Computed values

[HSE] Na6PdF8 (space group Fm-3m): calculated smallest valence-to-conduction band separation at the same k-point = 4.09 eV, density = 3.23 g cm⁻³, energy above the lowest-energy combination of other phases = 25 meV/atom
[HSE] TlBS2 (space group R-3m, No. 166): calculated smallest valence-to-conduction band separation at the same k-point = 2.64 eV, calculated electronic band gap Eg with SOC included = 2.40 eV
[HSE] ZnIn2SnO6 (space group R3, No. 146): calculated smallest valence-to-conduction band separation at the same k-point = 3.00 eV
[HSE] zinc-blende MgSe (space group F-43m, No. 216): calculated smallest valence-to-conduction band separation at the same k-point = 3.64 eV, calculated electronic band gap Eg with SOC included = 3.50 eV; vs measured: band gap 4.05 eV (zinc blende, 300 K)
[HSE] CuInTeS (space group I212121, No. 24): calculated smallest valence-to-conduction band separation at the same k-point = 0.78 eV
[HSE] ZnZrNb2O8 (space group P2, No. 3): calculated smallest valence-to-conduction band separation at the same k-point = 4.92 eV, calculated electronic band gap Eg with SOC included = 4.85 eV
[HSE] Ga3AlN4 (space group P3m1, No. 156): calculated smallest valence-to-conduction band separation at the same k-point = 3.64 eV; vs measured: Ga3AlN4 (alloy, P63mc): band gap 3.95 eV (film, 106 nm, 300 K, spectroscopic ellipsometry)
[HSE] Ag4HfTe4 (space group I-42m, No. 121): calculated smallest valence-to-conduction band separation at the same k-point = 2.52 eV
[HSE] ZnSnGeAsP (space group P1, No. 1): calculated smallest valence-to-conduction band separation at the same k-point = 0.69 eV, density = 5.47 g cm⁻³, energy above the lowest-energy combination of other phases = 153 meV/atom
[HSE] ZnBeTe2 (space group I-42d): calculated smallest valence-to-conduction band separation at the same k-point = 2.86 eV, calculated electronic band gap Eg with SOC included = 2.49 eV
[HSE] PbZrO4 (space group P2/c): calculated smallest valence-to-conduction band separation at the same k-point = 3.45 eV, calculated electronic band gap Eg with SOC included = 3.31 eV
[HSE] AgCuAl2S4 (space group I-4): calculated smallest valence-to-conduction band separation at the same k-point = 3.04 eV, density = 3.67 g cm⁻³, energy above the lowest-energy combination of other phases = 13 meV/atom
[HSE] DyWB4 (space group Pbam, No. 55) (remark: 4f levels left out): calculated smallest valence-to-conduction band separation at the same k-point = 0.53 eV
[DFT-LDA] InAsS (space group Pnma, No. 62): calculated smallest valence-to-conduction band separation at the same k-point = 0.78 eV
[r²SCAN+rVV10] Ag2GeTeS2 (space group Cc): calculated smallest valence-to-conduction band separation at the same k-point = 0.87 eV
[HSE] K2SiP2 (space group Ibam, No. 72): calculated smallest valence-to-conduction band separation at the same k-point = 2.56 eV, density = 2.05 g cm⁻³, energy above the lowest-energy combination of other phases = -113 meV/atom
[HSE] CuAsO4 (space group C2/c): calculated smallest valence-to-conduction band separation at the same k-point = 2.72 eV
[r²SCAN0] Tl4Ca3O9 (space group Cm, No. 8): calculated smallest valence-to-conduction band separation at the same k-point = 3.22 eV, density = 8.20 g cm⁻³, energy above the lowest-energy combination of other phases = 1 meV/atom
[HSE06+D3] AlSe (space group P63/mmc, No. 194): calculated smallest valence-to-conduction band separation at the same k-point = 3.05 eV, density = 3.69 g cm⁻³, energy above the lowest-energy combination of other phases = 40 meV/atom
[HSE] ZnAlSbTe (space group Pmn21, No. 31): calculated smallest valence-to-conduction band separation at the same k-point = 2.22 eV
[HSE] Li2CN2 (space group I4/mmm, No. 139): calculated smallest valence-to-conduction band separation at the same k-point = 4.89 eV
[HSE] Ba3CeS7 (space group Imm2, No. 44): calculated smallest valence-to-conduction band separation at the same k-point = 2.12 eV
[HSE] Ba2TeF2 (space group I4/mmm, No. 139): calculated smallest valence-to-conduction band separation at the same k-point = 3.22 eV
[HSE] CuPdSbS3 (space group P212121, No. 19): calculated smallest valence-to-conduction band separation at the same k-point = 1.34 eV